First-principles data

When Mo<sub>3</sub>VS<sub>8</sub> [Pmm2] is calculated with r2SCAN meta-GGA, the DOS near E<sub>F</sub> (about ±0.4 eV) is 0.269 states/eV per atom. When W<sub>4</sub>BC [P2/c] is calculated with PET-MAD-S 1.6 (machine-learned potential), the E<sub>form</sub> is -0.08 eV per atom. We ran PBEsol+DMFT on NbV<sub>2</sub>P [Cmcm] ((001) in-plane biaxial strain of -1%) and found that its long-time d-shell moment in the paramagnet (maximum over sites) is 0.147 Bohr magnetons, its highest instantaneous on-site magnetic moment of the d electrons is 1.837 Bohr magnetons and its mass enhancement m*/m is 1.218. We ran r2SCAN meta-GGA on BaO [Pm-3m] (at the lattice parameters of SrO) and found that its mean nearest-neighbour (NN) spacing is 2.694 Å and its average nearest-neighbor distance at the 8-coordinate Ba site is 2.694 Å. When beta-Lu<sub>2</sub>Si<sub>2</sub>O<sub>7</sub> (shear strain of +2.25% between the [001] and [010] directions) is calculated with DFT (PBEsol), the direction-averaged hole mass m<sub>h</sub> (harmonic mean) is 2.699 mₑ, the elastic strain energy is 1.452 meV atom⁻¹ and the shear component of the stress tensor is 1.654 GPa. We ran r2SCAN meta-GGA on wolframite-type FeNbO<sub>4</sub> ((001) in-plane biaxial strain of +1%) and found that its longest Nb bond length in the first coordination shell is 2.187 Å and its strain along the (001) plane normal is -0.865 %. When AgSb<sub>2</sub>F<sub>12</sub> [P-1] is calculated with rVV10 (remark: doubtful: the average over energy may be far from the value at the Fermi level itself, and can even change the other way), the DOS near E<sub>F</sub> (about ±0.4 eV) is 0.263 states/eV per atom. When Cu<sub>2</sub>NiSn [P4/nmm] is calculated with PET-OMat-S (machine-learned potential), the mean atomic volume is 13.9 Å^3/atom. Experiment gives Cu2NiSn (Fm-3m) a volume of 13.26 Å³/atom (diffraction). We ran evGW@r²SCAN on Mg<sub>3</sub>La<sub>2</sub>O<sub>6</sub> [R3m] and found that its theoretical energy gap is 3.55 eV. When V4WC4O [R-3m] is calculated with HSE06 hybrid DFT, the DOS near E<sub>F</sub> (about ±0.2 eV) is 0.449 states/eV per atom. When BaAl2NbO6 [I-42m] (at 4 GPa) is calculated with r2SCAN meta-GGA, the a-axis length is 5.201 Å, the unit-cell parameter c is 7.660 Å, the density is 6.093 g cm⁻³, the mean nearest-neighbour (NN) spacing is 2.006 Å, the shortest O–X distance (X in the first shell) is 1.915 Å and the longest O bond length in the first coordination shell is 2.087 Å. When La3LuCo4Sn2 [Amm2] is calculated with PBEsol+DMFT, the long-time d-shell moment in the paramagnet (maximum over sites) is 0.431 Bohr magnetons, the highest instantaneous on-site magnetic moment of the d electrons is 1.479 Bohr magnetons and the mass enhancement m*/m is 1.618.